We ran DFT (PBE) on Cr1 O8 V3 (No. 12) and found that its a is 9.131 Å, its unit-cell edge length b is 5.713 Å, its c is 4.572 Å, its density ρ is 4.635 g/cm^3, its ⟨d_NN⟩ is 1.908 Å and its cell angle beta (conventional cell) is 90.33 deg. In experiments on B4 Co4 Gd1 (P42/nmc), a = 5.043, c = 7.049 Å (298 K). We ran DFT (PBE) on B4 Co4 Gd1 (No. 137) and found that its a is 5.017 Å, its c is 7.005 Å, its density ρ is 8.217 g/cm^3, its ⟨d_NN⟩ is 2.007 Å, its smallest first-neighbour distance of cobalt is 2.053 Å and its longest Co–X distance (X = first-shell neighbor) is 2.109 Å. We ran DFT (PBEsol) on MnRhNiSn (F-43m) (+3% biaxial strain in the (111) plane) and found that its a is 6.196 Å, its density ρ is 9.375 g/cm^3, its ⟨d_NN⟩ is 2.574 Å, its smallest first-neighbour distance of nickel is 2.553 Å, its longest Ni–X distance (X = first-shell neighbor) is 2.726 Å and its strain perpendicular to the (111) plane is -1.951 %. When Nd4NiGa12 (Im-3m) is calculated with DFT (PBE), the a is 8.761 Å. When Cd1 Mg1 Se4 Zn2 (No. 111) ((110) biaxial strain, ε = +0.8%) is calculated with DFT (PBE), the a is 5.896 Å, the c is 6.016 Å, the density ρ is 4.633 g/cm^3, the ⟨d_NN⟩ is 2.539 Å, the smallest first-neighbour distance of cadmium is 2.668 Å and the longest Cd–X distance (X = first-shell neighbor) is 2.673 Å. When Ca1 Ni1 O7 V2 (No. 59) is calculated with PBE+U, the a is 5.157 Å, the unit-cell edge length b is 10.87 Å and the c is 5.144 Å. We ran DFT (PBEsol) on Co1 Fe1 La2 Si2 (No. 115) ((001) biaxial strain, ε = -1.5%) and found that its a is 3.924 Å, its c is 7.341 Å, its density ρ is 6.591 g/cm^3, its ⟨d_NN⟩ is 2.519 Å, its smallest first-neighbour distance of iron is 2.275 Å and its longest Fe–X distance (X = first-shell neighbor) is 2.275 Å. We ran DFT (PBEsol) on CaMnFeP2 (I-4m2) (-2% biaxial strain in the (001) plane) and found that its a is 3.746 Å, its c is 9.874 Å, its density ρ is 5.099 g/cm^3, its ⟨d_NN⟩ is 2.337 Å, its smallest first-neighbour distance of phosphorus is 2.177 Å and its longest P–X distance (X = first-shell neighbor) is 2.177 Å. As measured, unstrained Cu1 O1 (C2/c) has a density of 6.4 g/cm³ (293 to 298 K). We ran DFT (PBE) on Cu1 O1 (No. 131) ((001) biaxial strain, ε = -2.25%) and found that its a is 2.891 Å, its c is 5.270 Å, its density ρ is 6.000 g/cm^3, its ⟨d_NN⟩ is 1.956 Å, its smallest first-neighbour distance of copper is 1.956 Å and its longest Cu–X distance (X = first-shell neighbor) is 1.956 Å. In the lab, unstrained GaSe (phase not stated) shows a density of 5.03 g/cm³ (298 K). In the lab, unstrained GaSe (γ (3R), R3m) shows a = 3.755, c = 23.91 Å. We ran r2SCAN+D3(BJ) on gamma-GaSe ((0001) biaxial strain, ε = -1%) and found that its a is 3.716 Å, its c is 24.23 Å, its density ρ is 5.113 g/cm^3, its ⟨d_NN⟩ is 2.437 Å, its smallest first-neighbour distance of gallium is 2.428 Å and its longest Ga–X distance (X = first-shell neighbor) is 2.446 Å. Experiment gives unstrained MoN (Bh (WC type), P-6m2) a = 2.86, c = 2.8 Å. Experiment gives unstrained MoN (hexagonal) a density of 9.18 g/cm³ (theoretical density). When WC-type MoN ((0001) biaxial strain, ε = +1.6%) is calculated with DFT (r2SCAN), the a is 2.907 Å, the c is 2.813 Å, the density ρ is 8.866 g/cm^3, the ⟨d_NN⟩ is 2.190 Å, the smallest first-neighbour distance of nitrogen is 2.190 Å and the longest N–X distance (X = first-shell neighbor) is 2.190 Å. When Co1 Ge1 Ni1 Si1 (No. 4) (under uniaxial strain of +1% in the [010] direction) is calculated with DFT (PBEsol), the a is 4.500 Å, the unit-cell edge length b is 4.543 Å, the c is 4.508 Å, the density ρ is 7.869 g/cm^3, the ⟨d_NN⟩ is 2.349 Å and the smallest first-neighbour distance of germanium is 2.364 Å. When Fe1 P1 Ti1 (No. 62) is calculated with DFT (PBE), the a is 5.996 Å, the unit-cell edge length b is 3.615 Å and the c is 6.792 Å. In experiments on N1 Na1 O2 (Imm2), a = 3.518, b = 5.382, c = 5.535 Å (120 K, on the paper's own axes). In experiments on unstrained N1 Na1 O2 (Imm2), the density is 2.17 g/cm³ (293 K, from specific gravity). When N1 Na1 O2 (No. 44) ((100) biaxial strain, ε = -3.6%) is calculated with DFT (PBEsol), the a is 3.695 Å, the unit-cell edge length b is 5.223 Å, the c is 5.321 Å, the density ρ is 2.231 g/cm^3, the ⟨d_NN⟩ is 1.559 Å and the smallest first-neighbour distance of oxygen is 1.266 Å. When Hf5 Se7 Te3 (No. 156) is calculated with PBE+D3(BJ), the a is 3.758 Å, the c is 31.27 Å, the density ρ is 7.939 g/cm^3, the ⟨d_NN⟩ is 2.708 Å, the smallest first-neighbour distance of hafnium is 2.651 Å and the longest Hf–X distance (X = first-shell neighbor) is 2.877 Å. When TaNb3C2N2 (Cm) (+1% uniaxial strain along [010]) is calculated with DFT (LDA), the a is 10.71 Å, the unit-cell edge length b is 3.643 Å, the c is 6.257 Å, the density ρ is 8.566 g/cm^3, the ⟨d_NN⟩ is 2.080 Å and the smallest first-neighbour distance of carbon is 2.099 Å. Measurements on Pb2MoO5 (C2/m) find a = 14.222, b = 5.785, c = 7.326 Å (single crystal, single-crystal X-ray diffraction, on the paper's own axes). Measurements on unstrained Pb2MoO5 (C2/m) find a density of 7.1 g/cm³ (single crystal). When lanarkite-type Pb2MoO5 (under uniaxial strain of +3% in the [100] direction) is calculated with DFT (PBEsol), the a is 14.55 Å, the unit-cell edge length b is 5.716 Å, the c is 7.314 Å, the density ρ is 7.061 g/cm^3, the ⟨d_NN⟩ is 1.969 Å and the smallest first-neighbour distance of oxygen is 1.765 Å. When LaScHf2O7 (C2) (+0.8% uniaxial strain along [010]) is calculated with DFT (PBEsol), the a is 6.882 Å, the unit-cell edge length b is 9.219 Å, the c is 5.451 Å, the density ρ is 6.327 g/cm^3, the ⟨d_NN⟩ is 2.006 Å and the smallest first-neighbour distance of oxygen is 1.953 Å. In the lab, unstrained La2O3 (P-3m1) shows a density of 6.51 g/cm³ (theoretical full density). In the lab, unstrained La2O3 (hexagonal, P-3m1) shows a = 3.94, c = 6.13 Å. We ran DFT (PBE) on A-La2O3 (under uniaxial strain of +1% in the [0001] direction) and found that its a is 3.928 Å, its c is 6.244 Å, its density ρ is 6.484 g/cm^3, its ⟨d_NN⟩ is 2.441 Å, its smallest first-neighbour distance of lanthanum is 2.365 Å and its longest La–X distance (X = first-shell neighbor) is 2.746 Å. When I1 K1 S3 (No. 160) is calculated with DFT (PBEsol), the a is 6.964 Å, the c is 10.34 Å, the density ρ is 3.009 g/cm^3 and the ⟨d_NN⟩ is 2.553 Å. We ran DFT (PBE) on B1 C3 Cr6 (No. 38) and found that its a is 6.929 Å, its unit-cell edge length b is 2.844 Å and its c is 9.208 Å. We ran DFT (PBE) on C5 Ge1 Si4 (No. 8) (under uniaxial strain of +1.5% in the [010] direction) and found that its a is 10.37 Å, its unit-cell edge length b is 3.176 Å, its c is 7.655 Å, its density ρ is 3.720 g/cm^3, its ⟨d_NN⟩ is 1.903 Å and its smallest first-neighbour distance of silicon is 1.886 Å. Measurements on unstrained BaTiO3 (P4mm) find a density of 5.9 g/cm³. Measurements on unstrained BaTiO3 (tetragonal perovskite, P4mm) find a = 3.99, c = 4.03 Å. We ran DFT (PBE) on tetragonal perovskite BaTiO3 ((110) biaxial strain, ε = +1.2%) and found that its a is 3.998 Å, its c is 4.253 Å, its density ρ is 5.697 g/cm^3, its ⟨d_NN⟩ is 2.088 Å, its smallest first-neighbour distance of barium is 2.809 Å and its longest Ba–X distance (X = first-shell neighbor) is 3.032 Å. Measurements on FeAl (Pm-3m) find a = 2.903 Å (CsCl type) and a density of 5.56 g/cm³. When B2 FeAl is calculated with DFT (PBEsol), the a is 2.845 Å, the density ρ is 5.972 g/cm^3, the ⟨d_NN⟩ is 2.464 Å, the smallest first-neighbour distance of aluminum is 2.464 Å and the longest Al–X distance (X = first-shell neighbor) is 2.464 Å. We ran DFT (PBE) on Al1 In1 P2 (No. 160) and found that its a is 4.050 Å, its c is 79.57 Å, its density ρ is 3.593 g/cm^3, its ⟨d_NN⟩ is 2.443 Å, its smallest first-neighbour distance of indium is 2.525 Å and its longest In–X distance (X = first-shell neighbor) is 2.583 Å. We ran DFT (r2SCAN) on a 2D sheet of S4 Sb1 Sc1 Sn1 and found that its a is 3.887 Å, its ⟨d_NN⟩ is 2.684 Å and its out-of-plane distance between the outermost atoms is 9.607 Å. We ran DFT (PBEsol) on Hf1 N3 Zr2 (No. 63) ((001) biaxial strain, ε = -2%) and found that its a is 4.443 Å, its unit-cell edge length b is 13.33 Å, its c is 4.573 Å, its density ρ is 9.884 g/cm^3, its ⟨d_NN⟩ is 2.205 Å and its smallest first-neighbour distance of nitrogen is 2.184 Å. We ran DFT (PBEsol) on WMoO6 (P4/mmm) (at 5 GPa) and found that its a is 3.767 Å, its c is 7.534 Å, its density ρ is 5.835 g/cm^3 and its ⟨d_NN⟩ is 1.882 Å. We ran DFT (PBEsol) on As1 Ba1 P1 Pd2 (No. 99) and found that its a is 4.273 Å, its c is 5.691 Å, its density ρ is 7.288 g/cm^3 and its ⟨d_NN⟩ is 2.623 Å. When C2 Nb1 Sc1 (No. 166) is calculated with DFT (PBEsol), the a is 3.175 Å, the c is 15.78 Å, the density ρ is 5.852 g/cm^3, the ⟨d_NN⟩ is 2.236 Å, the smallest first-neighbour distance of carbon is 2.215 Å and the longest C–X distance (X = first-shell neighbor) is 2.299 Å. We ran DFT (PBE) on Bi1 Sn1 (No. 225) and found that its a is 6.370 Å, its density ρ is 8.419 g/cm^3, its ⟨d_NN⟩ is 3.185 Å, its smallest first-neighbour distance of tin is 3.185 Å and its longest Sn–X distance (X = first-shell neighbor) is 3.185 Å. We ran DFT (PBE) on Mg2ZnO3 (P-6m2) and found that its a is 3.514 Å, its c is 12.91 Å, its density ρ is 3.897 g/cm^3, its ⟨d_NN⟩ is 2.029 Å, its smallest first-neighbour distance of magnesium is 2.029 Å and its longest Mg–X distance (X = first-shell neighbor) is 2.167 Å.